Computed values

Crystal  Space group  Case  Theory  Remark  Result  observed
Mn6MgInC2  Fm-3m, No. 225  ferromagnetic order  MS2  doubtful  volume 12.9 Å³ per atom  -
ordered Sn0.25Si0.75O2  R3m, No. 160  -  HSE06@PBE  -  calculated smallest direct gap 5.229 eV  -
CdHgZn2S4  P3m1  -  DFT-LDA  -  volume 21.5 Å³ per atom  -
BaSrHfSnO6  F-43m, No. 216  -  DFT (r2SCAN)  -  volume 14.0 Å³ per atom  -
NaBiO2  R-3m, No. 166  -  DFT (r2SCAN)  -  electron effective mass 0.36 electron masses  -
ordered Cd0.75Zn0.25S  P3m1, No. 156  -  DFT (PBE)  -  volume 24.8 Å³ per atom  -
ZrPtSi  Pnma, No. 62  -  DFT (PBEsol)  -  volume 16.1 Å³ per atom  volume = 16.17 Å³/atom (295 K, diffraction)
PdNi3Ge2Si2  Pm, No. 6  -  PET-OMat-S (machine-learned potential)  -  formation energy -0.39 eV per atom  -
SiO2  Fd-3m, No. 227  +3.6% [001] uniaxial strain, lateral dimensions fixed  GLLB-SC  doubtful  hole mass (harmonic mean over directions) 1.353 m_e  -
Ag2ZnSnS4  I-42m, No. 121  -  optB88-vdW  doubtful: the gap is so narrow that the bands may be crossed or inverted  calculated smallest direct gap 0.125 eV  -
ordered Si3.5Ge0.5C3  R3m, No. 160  at 2 GPa  DFT-LDA  -  volume 11.6 Å³ per atom  -
SnGe4Te5  R3m  -  DFT (PBEsol)  -  formation energy -0.13 eV per atom  -
Be3Mn  Pm-3m, No. 221  -  DFT (r2SCAN)  -  volume 8.6 Å³ per atom  -
HfGeO4  P-4m2, No. 115  -  GW (G₀W₀@LDA)  -  calculated smallest direct gap 2.544 eV  -
hexagonal close-packed Ru  -  -  DFT (PBEsol)  -  density of states within about 0.2 eV of the Fermi level 0.795 states/eV per atom; Drude plasma energy (mean over directions) 8.916 eV; Drude plasma energy (in the basal plane) 8.567 eV; Drude plasma energy (along c) 9.576 eV; resistivity times mean free path, ρλ (mean over directions) 4.566 10⁻¹⁶ Ω m²; resistivity times mean free path, ρλ (in the basal plane) 5.103 10⁻¹⁶ Ω m²  Ru (P63/mmc): product of resistivity and mean free path = 5.06 10⁻¹⁶ Ω m² (film, by Fuchs' model, Fuchs-Sondheimer fit of resistivity against thickness)
ScGaInAlO6  Cm, No. 8  uniaxially strained by -0.8% along [010]  RPBE  -  calculated band gap 3.03 eV  -
ordered Mo0.25W0.75Se2  -  sheet  DFT (r2SCAN)  -  ionization energy 5.39 eV  -
ZnTiO3  Pna21, No. 33  under biaxial strain of -1.5% in the (001) plane  rigid-ion Morse (force field)  doubtful  energy relative to the unstrained cell 4.675 meV/atom; mean in-plane stress, positive in tension -5.196 GPa  -
InGaAlSb3  Cm, No. 8  -  MACE-MPA-0 (machine-learned potential)  -  formation energy -0.14 eV per atom  -
Na4Cr4PAs3  Pmm2  -  DFT (PBEsol)  -  formation energy -0.22 eV per atom  -
ordered Na0.75Rb0.25F  Imma, No. 74  Imma-ordered, unlike-pair fraction 50%  PBE+D3  -  formation energy -2.65 eV per atom  -
BaLa3As3S  P-6m2, No. 187  -  PET-OMat-S (machine-learned potential)  -  lowest optical phonon at the zone centre (negative if imaginary) 46.83 cm⁻¹  -
Sr4GeBr4  P-43m, No. 215  -  PET-OMat-S (machine-learned potential)  -  bulk modulus 23 GPa  -
Sr2TiIrO6  P4/mmm, No. 123  -  DFT (PBEsol)  -  formation energy -2.50 eV per atom  -